DFT results

Within PBEsol, LiCuZn (space group Imma) is found to have a volume of 14.0 Å³/atom. Within r²SCAN, Sc3O3(OH)2F (space group Pmn21) is found to have a volume of 10.3 Å³/atom. YSbTe (space group P4/nmm) was studied in r²SCAN, where its volume equals 28.3 Å³/atom. Within r²SCAN, La₄O₅Se (space group P-3m1) is found to have a volume of 18.5 Å³/atom. Within r2SCAN+rVV10, Zr2Br3Cl3 (space group P-62m) is found to have a volume of 28.9 Å³/atom. Within r²SCAN, MgPtO₃ (space group R3c) is found to have a volume of 10.5 Å³/atom. KYNi₃As₃O (space group P4/nmm) was studied in r²SCAN, where its volume equals 18.0 Å³/atom. Within r²SCAN, Cs₂CdO₂ (space group I4/mmm) is found to have a volume of 28.3 Å³/atom. Within r²SCAN, Ni₂IrZnN (space group P4/mmm) is found to have a volume of 11.4 Å³/atom. Li₄SrGe₂O₇ (space group Cc) was studied in r²SCAN, where its volume equals 11.5 Å³/atom. Within r²SCAN, Be₂ThB₂O₇ (space group Pmn2₁) is found to have a volume of 8.4 Å³/atom. NaBaSi₂O₆ (space group Fm-3m) was studied in r²SCAN, where its volume equals 9.9 Å³/atom. Within r²SCAN, LuScS₃ (space group Pmmn) is found to have a volume of 22.9 Å³/atom. PbSnTe₂ (space group R-3m) was studied in r2SCAN+rVV10, where its volume equals 33.1 Å³/atom. Within r²SCAN, RbIr₄Si₃ (space group P4/mmm) is found to have a volume of 19.4 Å³/atom. Within r²SCAN, LiRe₂ (space group P6₃/mmc) is found to have a volume of 15.0 Å³/atom. Within r2SCAN+rVV10, elpasolite-type Cs₂AgInF₆ is found to have a volume of 18.1 Å³/atom. W₁₈BeAl₂Si₃ (space group Pmmm) was studied in r²SCAN, where its volume equals 14.9 Å³/atom. Within r²SCAN, Al(TeO₃)F (space group P3) is found to have a volume of 17.6 Å³/atom. AgHg(CO₃)F (space group P1) was studied in r²SCAN, where its volume equals 13.1 Å³/atom. Within r²SCAN, Li₃FeN₂ (space group Ibam) is found to have a volume of 9.2 Å³/atom. NaScH₄ (space group P4/mmm) was studied in r2SCAN+rVV10, where its volume equals 10.4 Å³/atom. Within PBEsol, LiGe (space group P4/mmm) is found to have a volume of 15.3 Å³/atom. Experiment gives LiGe (I41/a) a volume of 17.23 Å³/atom (293 K, diffraction). Cu₂ScInO₄ (space group R-3m) was studied in r²SCAN, where its volume equals 13.2 Å³/atom.